First-principles data

AM05 run on MnFeNi2 (Pmmm), -2% biaxial strain in the (001) plane finished: net moment = 0.00 μB/atom
MACE-MPA-0 (machine-learned potential) run on orthorhombic ordered Pd2Ge0.5Si0.5 (Pmmn), at 6 GPa finished: volume = 14.4 Å³/atom
MACE-MPA-0 (machine-learned potential) run on cubic HgPd3C (Pm-3m) finished: shear modulus (Hill average) = 33.46 GPa, Young's modulus (Hill average) = 92.66 GPa, elastic constant C11 = 184.4 GPa, elastic constant C12 = 108.5 GPa, elastic constant C44 = 30.77 GPa
optB86b-vdW run on orthorhombic Fe3CoB2 (Fmm2) (remark: doubtful: it includes the strain energy of another functional's geometry) finished: energy of formation = -0.32 eV/atom
PET-OMat-S (machine-learned potential) run on monoclinic Pb6SSe3Te2 (Pm), +3% uniaxial strain along [001] finished: volume = 31.7 Å³/atom
DFT (PBE) run on L10 NiMn, at 9 GPa (remark: doubtful: the run may have ended in a false, metastable or unconverged electronic or spin state) finished: lattice constant a = 2.488 Å, lattice constant c = 3.567 Å, density = 8.543 g/cm³, mean distance to the nearest neighbour = 2.488 Å, shortest distance from Mn to its first shell of neighbours = 2.488 Å, longest distance from Mn to its first shell of neighbours = 2.505 Å; vs experimental value: NiMn (L1_0, P4/mmm) at ambient pressure: a = 2.6, c = 3.55 Å (small primitive tetragonal cell)
DFT (PBEsol) run on tetragonal ZrSiS (P4/nmm), +1.6% biaxial strain in the (110) plane, other dimensions held (remark: without LO-TO splitting) finished: top optical phonon = 370 cm-1; vs experimental value: unstrained ZrSiS (tetragonal PbFCl-type, P4/nmm): highest zone-centre phonon = 347 cm⁻¹ (single crystal, 300 K, Raman spectroscopy)
DFT (PBEsol) run on CoWP (Pnma), +3.6% shear strain between [001] and [100] finished: mean distance to the nearest neighbour = 2.236 Å, shortest distance from Co to its first shell of neighbours = 2.164 Å, longest distance from Co to its first shell of neighbours = 2.327 Å
DFT (PBE) run on SnCd2Br6, 2D form, on the lattice of Mg2SnBr6 finished: mean distance to the nearest neighbour = 2.828 Å, height between the outermost atoms = 3.476 Å, mean distance from the Cd site to its 6 nearest neighbours = 2.810 Å
rev-vdW-DF2 run on TaMoTe4 (P-6m2) finished: density of states within about 0.2 eV of the Fermi level = 0.560 states/eV per atom
DFT-LDA run on tetragonal Sr2AsF (P4/mmm), -3% biaxial strain in the (001) plane finished: volume = 23.4 Å³/atom
DFT (PBEsol) run on W2MoO9 (Cmmm), +1.6% biaxial strain in the (001) plane finished: lattice constant a = 7.526 Å, lattice constant b = 13.00 Å, lattice constant c = 3.796 Å, density = 5.433 g/cm³, mean distance to the nearest neighbour = 1.911 Å, shortest distance from Mo to its first shell of neighbours = 1.898 Å
PET-MAD-S 1.6 (machine-learned potential) run on cubic Ti2C (Fd-3m), +1.6% biaxial strain in the (110) plane finished: volume = 13.6 Å³/atom
optB88-vdW run on BaCaHfTiO6 (I-4), at 5 GPa finished: calculated band gap = 3.00 eV
DFT (r2SCAN) run on tetragonal ordered Ba0.5Sr0.5HfO3 (P4/mmm), -0.5% uniaxial strain along [001] (remark: doubtful) finished: hole mass (harmonic mean over directions) = 1.250 m_e
DFT (r2SCAN) run on trigonal Ge2SnC3 (P3m1) finished: calculated band gap = 0.29 eV
DFT (PBEsol) run on rhombohedral LiAsF6 (R-3), on the lattice of LiPtF6 finished: mean distance to the nearest neighbour = 1.797 Å, mean distance from the As site to its 6 nearest neighbours = 1.760 Å
DFT (PBEsol) run on orthorhombic NiRu3 (Immm), at 4.5 GPa finished: volume = 12.6 Å³/atom
DFT (PBE) run on trigonal HfZr2O6 (P-3m1), at 2.5 GPa finished: volume = 11.0 Å³/atom
PBE+D3(BJ) run on tetragonal CuSn3O4 (P4mm) finished: density = 5.917 g/cm³, mean distance to the nearest neighbour = 2.065 Å, lattice constant a = 5.411 Å, lattice constant c = 4.636 Å, mean distance from the Cu site to its 4 nearest neighbours = 1.961 Å
MACE-MPA-0 (machine-learned potential) run on trigonal Ta2B (P-3m1) finished: lowest optical phonon at the zone centre (negative if imaginary) = 103.9 cm⁻¹
MACE-MPA-0 (machine-learned potential) run on spinel MgGa2O4 (Fd-3m) finished: bulk modulus = 159 GPa; vs experimental value: bulk modulus = 192 GPa (spinel, single crystal, 298 K, calculated from measured stiffnesses)
PW91 run on tetragonal PF4Br (P4/nmm) finished: calculated smallest direct gap = 2.256 eV
SevenNet-0 (machine-learned potential) run on cubic PtCu3 (Pm-3m) finished: volume = 12.9 Å³/atom
DFT (PBE) run on rhombohedral BiCsF6 (R-3), +5.4% shear strain between [1-100] and [0001] finished: shortest distance from Cs to its first shell of neighbours = 3.165 Å, longest distance from Cs to its first shell of neighbours = 3.466 Å
DFT (PBEsol) run on Y2AlInN4 (R3m) (remark: without LO-TO splitting) finished: top optical phonon = 617 cm-1
SevenNet-0 (machine-learned potential) run on Na2TaNbO6 (Pmm2) finished: volume = 12.9 Å³/atom
DFT-LDA run on hexagonal NbSeTe (P-6m2), P-6m2 order with 5% unlike pairs (remark: doubtful: it includes the strain energy of another functional's geometry) finished: energy relative to the P-6m2 order with 30% unlike pairs = -0.291 meV/atom
DFT (PBE) run on orthorhombic AlIn3Sc2N6 (Fmmm), +2.25% shear strain between [010] and [001] finished: energy relative to the unstrained cell = 2.587 meV/atom, shear stress = 3.109 GPa
DFT (PBE) run on Mn3Co3AsSbP (P-6) finished: volume = 13.2 Å³/atom
DFT (PBEsol) run on tetragonal ordered In0.6Al0.4P (I-4m2), +2% biaxial strain in the (001) plane, other dimensions held finished: mean distance to the nearest neighbour = 2.492 Å, shortest distance from P to its first shell of neighbours = 2.426 Å, longest distance from P to its first shell of neighbours = 2.565 Å
SevenNet-l3i5 (machine-learned potential) run on Ta2VSi6 (C222), +1.5% biaxial strain in the (001) plane finished: energy relative to the unstrained cell = 5.093 meV/atom, mean in-plane stress, positive in tension = 3.807 GPa